PBE gives InGa2Sb3 (I-4m2, No. 119) a B0 of 42 GPa.
GFN1-xTB (tight binding) gives Ga5P4As (R3m, No. 160) a B0 of 66 GPa.
PET-OMat-S (machine-learned potential) predicts that NiCuAl (F-43m) has a B0 of 114 GPa.
PBE predicts that alpha-WO3 (P4/nmm, No. 129) has a B0 of 164 GPa. Measurements on WO3 (P21/c) find a bulk modulus of 27 GPa.
GFN1-xTB (tight binding) gives V2C (Fd-3m, No. 227) (remark: doubtful: the cell is unstable against strain in DFT) a B0 of 126 GPa.
PET-OMAD-S (machine-learned potential) predicts that α-Ti (P63/mmc) has a B0 of 109 GPa. Experimentally, Ti (P63/mmc) has a bulk modulus of 106.4 GPa (300 K, isothermal).
MACE-MPA-0 (machine-learned potential) gives Hf2ZrCN2 (I4/mmm, No. 139) a B0 of 275 GPa.
MACE-MPA-0 (machine-learned potential) predicts that rutile TiO2 (P42/mnm) has a B0 of 199 GPa. Measurements on it find a bulk modulus of 210 GPa (rutile).
PET-MAD-S 1.6+D3(BJ) (machine-learned potential) gives Hf2ZrS3Se3 (P3m1, No. 156) a B0 of 33 GPa.
PET-OMat-S (machine-learned potential) gives NiSbSe4 (P2/m, No. 10) (remark: doubtful: it relaxed to a cell whose proportions differ from the given one's by over 8%) a B0 of 25 GPa.
PBE predicts that RbSn2AsBr2 (P-6m2, No. 187) has a B0 of 27 GPa.
LDA predicts that rock-salt HfN has a B0 of 311 GPa. When it is measured, the bulk modulus is 260 GPa.
MACE-MPA-0 (machine-learned potential) predicts that TiNbRu2 (P4/mmm, No. 123) has a B0 of 221 GPa.
PET-MAD-S 1.6 (machine-learned potential) gives MoSiC2 (R3m) a B0 of 214 GPa.
r²SCAN predicts that La3Sn (Pm-3m, No. 221) has a B0 of 44 GPa.
PBE predicts that InGaAsBi (Pmm2, No. 25) has a B0 of 41 GPa.
PET-OMat-S (machine-learned potential) gives MgCdSe2 (P3m1) (on the lattice of MgZnSe2) a B0 of 71 GPa.
PET-MAD-S 1.6 (machine-learned potential) predicts that InGa2As3 (Imm2, No. 44) (P = 1 GPa) has a B0 of 64 GPa.
MACE-MPA-0 (machine-learned potential) gives YbMn2SbBi (P3m1) a B0 of 36 GPa.
MACE-MPA-0 (machine-learned potential) gives InGa2Al2Sb5 (Imm2, No. 44) a B0 of 49 GPa.
SevenNet-l3i5 (machine-learned potential) gives MgZnTi2O6 (C2/c, No. 15) a B0 of 54 GPa.
SevenNet-0+D3(BJ) (machine-learned potential) predicts that HfZrO4 (I-4m2, No. 119) has a B0 of 177 GPa.
LDA predicts that ScBi2AlO6 (P-6m2, No. 187) has a B0 of 162 GPa.
MACE-MPA-0 (machine-learned potential) gives IrCoNi6Si8 (Pm, No. 6) a B0 of 172 GPa.
CHGNet 0.3.0 (machine-learned potential) gives fluorite-type AuGa2 a B0 of 71 GPa.
PET-OMat-S (machine-learned potential) gives BeSe (Fm-3m, No. 225) a B0 of 67 GPa. In the lab, BeSe (zinc blende (B3), F-43m) shows a bulk modulus of 92.2 GPa (powder, 300 K).
SevenNet-l3i5 (machine-learned potential) predicts that MgZn7S8 (Pm, No. 6) has a B0 of 66 GPa.
PET-OMat-S (machine-learned potential) gives Ti2NbAl5 (Pmm2) a B0 of 116 GPa.
PET-OMat-S (machine-learned potential) predicts that Hf3Si3N8 (R-3m, No. 166) has a B0 of 231 GPa.
PET-OMat-S (machine-learned potential) gives FeCo2Pd (P4mm) a B0 of 166 GPa.
PBEsol gives face-centered cubic Ni a B0 of 231 GPa. Experiment gives it a bulk modulus of 177.3 GPa (293 K, unmagnetised, soft).
r²SCAN gives Ga3NAs2 (I-4m2) (on the lattice of Al3NAs2) a B0 of 114 GPa.